DFT results

At the PET-OMat-S (machine-learned potential) level, TiCrN2 [P4/mmm] (uniaxial strain ε = -2% along [001]) shows a strain-induced change in total energy of 5.536 meV per atom and an axial stress under uniaxial loading (tensile positive) of -10.17 GPa.
According to PBEsol, a sheet of WMoS4 (+1.5% biaxial strain in its plane) has an avg. NN distance rNN of 2.403 Å, a distance between the outermost atomic planes of 3.094 Å, a minimum first-shell distance around S of 2.400 Å and a first-shell S bond distance (max.) of 2.410 Å.
According to PBEsol, Hf2PbSrSe6 [Amm2] has a volumetric mass density of 7.090 g cm⁻³, an avg. NN distance rNN of 2.703 Å, a lattice parameter along the a axis of 5.286 Å, a unit-cell parameter b of 9.995 Å, a unit-cell parameter c of 9.980 Å and a mean Se-site bond distance (CN = 2) of 2.628 Å.
At the GFN1-xTB (tight binding) level, moissanite-6H (SiC) (initialized in form 2 of P63mc) shows a volume of 11 Å³/atom. Experiment gives SiC (P63mc) a volume of 10.36 Å³/atom (6-layer polytype, diffraction).
According to PBEsol, Ga2In2SSe3 [P3m1] (uniaxial strain ε = -2% along [11-20]) (remark: doubtful: it includes the strain energy of another functional's geometry) has a strain-induced change in total energy of 0.934 meV per atom.
According to mBJ, Ga2CdS4 [Fd-3m] (uniaxial strain ε = +2.4% along [001]) has an effective mass of electrons of 0.49 m₀. When unstrained Ga2CdS4 (I-4) is measured, the electron mass is 0.21 m_e (single crystal, along c, 10 K, analysis of measured exciton spectra).
According to r2SCAN, SnCsClIBr [P4/mmm] (uniaxial strain ε = +1.2% along [100]) has a volume of 41 Å³/atom.
According to PBE+D3(BJ), MoTaAs2I2 [Cm] (uniaxial strain ε = +1% along [010]) has a calculated Eg of 0.0 eV.
According to LAK, MoSeTe [P63mc] has an effective mass of electrons of 0.49 m₀.
According to SevenNet-l3i5 (machine-learned potential), IrRuGeSi [P4mm] ((001) plane strained biaxially by +0.5%) has a volume of 14 Å³/atom.
At the PBEsol level, SnGeSi2O8 [Imm2] shows an effective mass of electrons of 0.31 m₀.
At the PBEsol level, Au2Ba3 [R-3] ((0001) plane strained biaxially by -2%) shows a density of states within about 0.4 eV of the Fermi energy of 0.852 states/eV per atom, a strain-induced change in total energy of 2.745 meV per atom and a half-trace of the in-plane stress tensor (compression negative) of -0.663 GPa.
According to SevenNet-l3i5 (machine-learned potential), ReW [Cmmm] ((100) plane strained biaxially by -1%) has a minimum optical phonon frequency ω_min at the Γ point (imaginary modes negative) of 59.79 cm⁻¹.
According to PBE, GaN has a volume of 12 Å³/atom. In the lab, it shows a volume of 11.52 Å³/atom (diffraction).
According to PBE, MnB2 [P6/mmm] ((11-20) plane strained biaxially by -3.6%) (remark: not the ground state) has a net magnetic moment μ of 0.6 μ_B/atom. In experiments on unstrained MnB2 (AlB2 type, P6/mmm), the saturation moment per atom is 0.0833 μB (bulk magnetic measurements).
According to PBE0@PBE, HfSiO4 [I41md] has a calculated Eg of 6.0 eV. In the lab, HfSiO4 (amorphous) shows a band gap of 6.0 eV.
At the PBEsol level, Si [Pm-3m] shows a volume of 16 Å³/atom. Experimentally, Si (Fd-3m) has a volume of 20.02 Å³/atom (diffraction).
According to PBE, VTi2CN2 [C2] (ordered variant in C2) has a volume of 10 Å³/atom.
At the PET-OMAD-S (machine-learned potential) level, ordered KCl0.6Br0.4 [R-3m] shows an arithmetic mean of the Voigt and Reuss shear moduli of 8.85 GPa, a modulus of elasticity (Hill average) of 22.75 GPa, an elastic constant C11 of 28.80 GPa, an elastic constant C12 of 10.33 GPa, an elastic constant C13 of 13.86 GPa and an elastic constant C33 of 25.52 GPa.
According to PBE+rVV10L, B2 W0.5Mo0.5 ((001) plane strained biaxially by -0.75%) has a density of states within about 0.2 eV of the Fermi energy of 0.522 states/eV per atom, a strain-induced change in total energy of 3.060 meV per atom and a half-trace of the in-plane stress tensor (compression negative) of -4.144 GPa.
According to HSE06, ordered Sn0.125Si0.375Ge0.5 [P1] (Cm-type order, 42% pairs of dissimilar atoms) has a calculated Eg of 0.6 eV.
At the Tersoff (force field) level, ordered Si0.5Ge0.5 [P3m1] ((0001) plane strained biaxially by +2.4%) shows a minimum optical phonon frequency ω_min at the Γ point (imaginary modes negative) of 94.94 cm⁻¹.
At the PBEsol level, NiPtFe2 [P4mm] (uniaxial strain ε = +1% along [001]) shows a mean ε_trans of -0.331 %.
According to vdW-DF-cx, B2 GaCo [Pm-3m] has a volume of 12 Å³/atom. Experiment gives it a volume of 11.92 Å³/atom (diffraction).
According to PBE, InAl2P3 [Pmm2] (-3.6% biaxial strain in the (010) plane, other dimensions held) (remark: doubtful) has a ⟨ε∞⟩ of 8.822 and a long-wavelength refractive index n∞ averaged over polarisation directions of 2.970.
At the PET-OMat-S (machine-learned potential) level, LaCo2B2 [I4/mmm] shows a volume of 13 Å³/atom.
At the LAK level, hexagonal MoP shows a density of states within about 0.2 eV of the Fermi energy of 0.360 states/eV per atom, a ⟨vF⟩ of 6.474 10⁵ m/s, a free-carrier plasma energy averaged over all directions of 5.448 eV, an unscreened plasma energy in the basal plane of 5.096 eV, an intraband plasma frequency ωp (E ∥ c) of 6.093 eV and a ρ × λ (directional average) of 11.71 10⁻¹⁶ Ω m².
At the PBEsol level, ordered Sn0.2Ge0.8Se [Cm] ((001) plane strained biaxially by -1%) shows a first-shell Se bond distance (max.) of 3.033 Å and a strain perpendicular to the (001) plane of 1.194 %.
At the optB88-vdW level, Bi2PbTe4 [I-4m2] shows a volume of 38 Å³/atom.
At the PET-MAD-S 1.6 (machine-learned potential) level, PbSnBa2O6 [P4/mmm] ((100) plane strained biaxially by -1%) shows a volume of 15 Å³/atom.
At the PBE level, Cs3ZnCl5 [I4/mcm] (+3% uniaxial strain along [110]) (remark: doubtful) shows a directionally averaged hole effective mass (harmonic mean) of 2.275 m₀.
At the PBEsol level, SnAuNi2 [Cmcm] (uniaxially strained by +2.4% along [100], zero transverse strain) shows a density of states within about 0.2 eV of the Fermi energy of 0.553 states/eV per atom, a strain-induced change in total energy of 4.154 meV per atom and an axial stress under uniaxial loading (tensile positive) of 4.049 GPa.